Calculated properties

Experiment gives unstrained AlSb (F-43m) a highest zone-centre phonon of 319 cm⁻¹ (infrared reststrahlen reflectivity). DFT-PBEsol gives wurtzite AlSb in P63mc (-1.5% biaxial strain in the (0001) plane) (remark: without LO-TO splitting) a highest Γ-point phonon frequency of 325 cm⁻¹.